DFT results

| crystal | symmetry | theory | result | measured |
|---|---|---|---|---|
| Fe3Co4Ge | Im-3m | GGA-PBE | crystal density 8.48 g/cc; energy above the convex hull of competing phases 15 meV/atom; crystal binding energy relative to isolated atoms 4.91 eV per atom; electronic DOS g(E_F) 0.68 per eV per atom | - |
| HfOs | Pm-3m | a learned potential, at 300 K with vibrations, on a structure that the potential relaxed and DFT didn't | MLIP atomic volume at 300 K with phonon contributions 17.12 A^3/atom | volume 16.99 Å³/atom (diffraction) |
| Pd3Pt2In6 | P4/mmm | GGA-PBE | cell volume per atom 19.3 A^3/atom | - |
| TlGaS2 | I4/mcm | r2SCAN+rVV10 | cell volume per atom 23.3 A^3/atom | - |